Compound & Symmetry & Functional & Remark & Highest optical phonon frequency at Γ [cm^-1] & lab value \\
\hline
ordered Sn$_{0.25}$Si$_{0.75}$ & R3m & PET-OMAD-S (machine-learned potential) & without LO-TO splitting & 453 & - \\
hexagonal diamond Si & P63/mmc & DFT-PBEsol & without LO-TO splitting & 503 & highest zone-centre phonon 516 cm⁻¹ (4-layer polytype, powder, Raman at room temperature) \\